With PBE0, we obtain for α-Bi2O2(SeO3) an average volume per atom of 16.5 Å³ per atom. In the lab, it shows a volume of 15.91 Å³/atom (293 K, diffraction). With DFT (PBE), we obtain for D024 HfPd3 (P63/mmc) an average volume per atom of 16.2 Å³ per atom. When it is measured, the volume is 15.57 Å³/atom (diffraction). Calculations on tetragonal BiOCl (P4/nmm) with optB88-vdW yield an average volume per atom of 19.1 Å³ per atom. When BiOCl (P4/nmm) is measured, the volume is 18.59 Å³/atom (diffraction). Calculations on KBO2 (R-3c) with r2SCAN0 yield an average volume per atom of 14.0 Å³ per atom. As measured, it has a volume of 14.37 Å³/atom (diffraction). Calculations on inverse spinel copper ferrite (Imma, orthorhombic) with r2SCAN+D4 yield an average volume per atom of 10.5 Å³ per atom. Calculations on gallium tribromide (P21/c, monoclinic) with PET-MAD (a learned potential that was trained on r2SCAN), at its own relaxed structure and not DFT's yield an average volume per atom of 34.5 Å³ per atom. Measurements on it find a volume of 32.76 Å³/atom (diffraction). Calculations on CsGeI3 (R3m) with vdW-DF2 yield an average volume per atom of 48.7 Å³ per atom. Experiment gives it a volume of 42.79 Å³/atom (293 K, diffraction). Calculations on strontianite (SrCO3) (Pnma) with B3LYP yield an average volume per atom of 13.5 Å³ per atom. When it is measured, the volume is 12.84 Å³/atom (diffraction). With LAK, we obtain for Nb5Ge3 (I4/mcm) an average volume per atom of 17.3 Å³ per atom. With BEEF-vdW, we obtain for orthorhombic Fe7C3 (Pnma, orthorhombic) an average volume per atom of 9.2 Å³ per atom. When it is measured, the volume is 9.31 Å³/atom (diffraction). With BLYP, we obtain for erbium (P63/mmc, hexagonal) an average volume per atom of 31.7 Å³ per atom. Measurements on it find a volume of 30.50 Å³/atom (43 K, diffraction). Calculations on olivine lithium nickel phosphate with optB86b-vdW yield an average volume per atom of 9.8 Å³ per atom. As measured, it has a volume of 9.81 Å³/atom (diffraction). Calculations on V5Ge3 (I4/mcm, tetragonal) with HSE06 hybrid DFT yield an average volume per atom of 14.3 Å³ per atom. Measurements on V5Ge3 (P63/mcm) find a volume of 14.23 Å³/atom (diffraction). With SCAN, we obtain for HoIr2 (Fd-3m) an average volume per atom of 17.2 Å³ per atom. As measured, HoIr2 (Fd-3m) has a volume of 17.51 Å³/atom (diffraction). With HSE06 hybrid DFT, we obtain for tetragonal CsPb2Br5 (I4/mcm) an average volume per atom of 36.5 Å³ per atom. With BEEF-vdW, we obtain for cadmium telluride an average volume per atom of 37.2 Å³ per atom. As measured, it has a volume of 34.01 Å³/atom (diffraction). With r2SCAN0, we obtain for strontium gallate (P21/c, monoclinic) an average volume per atom of 14.2 Å³ per atom. In the lab, SrGa2O4 (P21/c) shows a volume of 14.42 Å³/atom (diffraction). With r2SCAN meta-GGA, we obtain for Ba2YInSe5 (Cmc21) an average volume per atom of 30.4 Å³ per atom. As measured, it has a volume of 29.37 Å³/atom (153 K, diffraction). With PET-OMATPES (a learned potential that was trained on r2SCAN), at its own relaxed structure and not DFT's, we obtain for pentavanadium trisilicide (I4/mcm, tetragonal) an average volume per atom of 12.8 Å³ per atom. In experiments on V5Si3 (I4/mcm), the volume is 13.21 Å³/atom (diffraction). Calculations on β-germanium nitride (P63/m, hexagonal) with vdW-DF2 yield an average volume per atom of 13.4 Å³ per atom. With r2SCAN+rVV10, we obtain for OsSb2 (Pnnm) an average volume per atom of 21.4 Å³ per atom. Experimentally, it has a volume of 21.24 Å³/atom (298 K, diffraction). Calculations on α-potassium lutetium tungstate with optB86b-vdW yield an average volume per atom of 12.9 Å³ per atom. Measurements on it find a volume of 12.85 Å³/atom (293 K, diffraction). With rev-vdW-DF2, we obtain for skutterudite cobalt triantimonide an average volume per atom of 23.4 Å³ per atom. Experiment gives it a volume of 23.05 Å³/atom (diffraction). Calculations on lutetium manganite (P63cm, hexagonal) with r2SCAN+U, at 300 K with vibrations yield an average volume per atom of 12.1 Å³ per atom. In experiments on LuMnO3 (P63cm), the volume is 12.04 Å³/atom (diffraction). With HSE06 hybrid DFT, we obtain for L21 Fe2VSn an average volume per atom of 14.2 Å³ per atom. Measurements on it find a volume of 13.23 Å³/atom (diffraction). Calculations on Sb2O3 (Fd-3m) with MS2 yield an average volume per atom of 17.6 Å³ per atom. When Sb2O3 (Fd-3m) is measured, the volume is 17.17 Å³/atom (diffraction). Calculations on skutterudite CeOs4P12 with r2SCAN+D3 yield an average volume per atom of 15.4 Å³ per atom. With HSE06+D3, we obtain for rock-salt lead selenide (Fm-3m, cubic) an average volume per atom of 27.9 Å³ per atom. Experiment gives PbSe (Fm-3m) a volume of 28.67 Å³/atom (298 K, diffraction). Calculations on SrO2 (I4/mmm) with MS2 yield an average volume per atom of 14.0 Å³ per atom. Measurements on it find a volume of 13.76 Å³/atom (diffraction). Calculations on K3Cr2P3S12 (P21/c, monoclinic) with r2SCAN+D4 yield an average volume per atom of 26.0 Å³ per atom. As measured, it has a volume of 25.68 Å³/atom (diffraction). With r2SCAN0, we obtain for Heusler Ru2HfSn an average volume per atom of 16.1 Å³ per atom. Calculations on L12 YbIn3 with DFT (PBE) yield an average volume per atom of 25.4 Å³ per atom. As measured, it has a volume of 24.60 Å³/atom (diffraction).